PET-OMat-S+D3(BJ) (machine-learned potential) gives CaH$_{2}$ (Fm-3m) (at 4.5 GPa) an atomic volume of 11.8 Å³ per atom. Measurements on CaH2 (Pnma) at ambient pressure find a volume of 11.98 Å³/atom (diffraction).